Computed values

[MACE-MPA-0 (machine-learned potential)] Zn3WN4 [Pmn21, no. 31]: volume = 12.5 Å^3/atom
[DFT (PBEsol)] CaAg2GeO4 [I-42m, no. 121], under uniaxial strain of +0.8% in the [100] direction: volume = 15.0 Å^3/atom
[DFT (r2SCAN)] full-Heusler TaFe2Al: volume = 12.6 Å^3/atom
[GFN1-xTB (tight binding)] SnGe9 [Imm2, no. 44]: volume = 25.0 Å^3/atom
[DFT (PBEsol)] CdZnSn2O6 [R3, no. 146], (10-10) biaxial strain, ε = +1%: volume = 12.3 Å^3/atom
[SCAN] zinc-blende ZrC [F-43m]: volume = 16.3 Å^3/atom [observed: ZrC (Fm-3m): volume = 12.98 Å³/atom (298 K, diffraction)]
[PET-OMat-S (machine-learned potential)] SbTe4 [P4/mcc, no. 124], (001) biaxial strain, ε = +2.4%: volume = 35.6 Å^3/atom
[GFN1-xTB (tight binding)] Ge2Si [Imm2, no. 44], external pressure of 8 GPa: volume = 21.6 Å^3/atom
[DFT (r2SCAN)] LiH2N [I-4], at 2 GPa: volume = 7.3 Å^3/atom [observed: LiH2N (I-4) at ambient pressure: volume = 8.13 Å³/atom (diffraction)]
[PW91] zinc-blende AlP: volume = 21.2 Å^3/atom
[DFT (PBEsol)] Ta2TiVC4 [Pmmm, no. 47], (010) biaxial strain, ε = +1.6%: volume = 10.6 Å^3/atom
[DFT (PBEsol)] PbSi7C8 [P3m1, no. 156], external pressure of 10 GPa: volume = 10.7 Å^3/atom
[GFN1-xTB (tight binding)] Sn3Ge3Si4 [Imm2, no. 44], (001) biaxial strain, ε = -0.75%: volume = 25.4 Å^3/atom
[DFT (LDA)] CrRh3 [Pm-3m, no. 221]: volume = 12.8 Å^3/atom
[PET-MAD-S 1.6 (machine-learned potential)] GaAl3B2P6 [Cm, no. 8], (100) biaxial strain, ε = -4.5%: volume = 16.2 Å^3/atom
[DFT (LDA)] h-BN [P63/mmc], at 1 GPa: volume = 8.5 Å^3/atom [observed: BN (P63/mmc) at ambient pressure: volume = 9.04 Å³/atom (diffraction)]
[DFT (r2SCAN)] K3LaBr6 [Fm-3m, no. 225]: volume = 43.1 Å^3/atom
[PET-OMAD-S (machine-learned potential)] Zn2SSe [Pmn21, no. 31]: volume = 20.7 Å^3/atom
[GFN1-xTB (tight binding)] β-Si3N4, under uniaxial strain of +1.2% in the [1-100] direction: volume = 11.4 Å^3/atom [observed: unstrained Si3N4 (P63/m): volume = 10.39 Å³/atom (200 K, diffraction)]
[DFT (r2SCAN)] Y2InGaS6 [P-6m2, no. 187], external pressure of 6 GPa: volume = 22.2 Å^3/atom
[PET-OMat-S (machine-learned potential)] Zr2Nb3C2N3 [R3m, no. 160]: volume = 11.7 Å^3/atom
[SevenNet-l3i5 (machine-learned potential)] TlBiSSe [P4/mmm, no. 123]: volume = 27.6 Å^3/atom
[DFT (PBE)] MoPt2Si3 [Pmc21], -0.75% uniaxial strain along [001]: volume = 14.9 Å^3/atom [observed: unstrained MoPt2Si3 (Pmc21): volume = 14.57 Å³/atom (293 K, diffraction)]
[SevenNet-0 (machine-learned potential)] NiTi2 [Fm-3m, no. 225]: volume = 16.7 Å^3/atom [observed: NiTi2 (Fd-3m): volume = 15.11 Å³/atom (diffraction)]
[DFT (LDA)] TaNbW5Mo [R3m, no. 160]: volume = 15.8 Å^3/atom
[DFT (r2SCAN)] wurtzite ZnTe [P63mc]: volume = 28.4 Å^3/atom [observed: volume = 27.59 Å³/atom (diffraction)]
[PET-MAD-S 1.6 (machine-learned potential)] La2PbHfO6 [R-3, no. 148], (0001) biaxial strain, ε = -1.5%: volume = 15.9 Å^3/atom
[PET-OMat-S (machine-learned potential)] Pt4Ni2CuAgAl8 [Imm2, no. 44], (001) biaxial strain, ε = +1%: volume = 14.2 Å^3/atom
[PET-MAD-S 1.6 (machine-learned potential)] Y6ScInN8 [C2/m, no. 12], under uniaxial strain of +2.4% in the [001] direction: volume = 14.2 Å^3/atom
[DFT (PBEsol)] Li2TaNbO6 [R3], at 6 GPa: volume = 10.0 Å^3/atom
[PET-MAD-S 1.6 (machine-learned potential)] InAlNSb [Cm, no. 8], (010) biaxial strain, ε = +1%: volume = 20.4 Å^3/atom
[DFT (PBE)] HfTiO4 [I-4m2, no. 119], under uniaxial strain of -1% in the [001] direction: volume = 12.9 Å^3/atom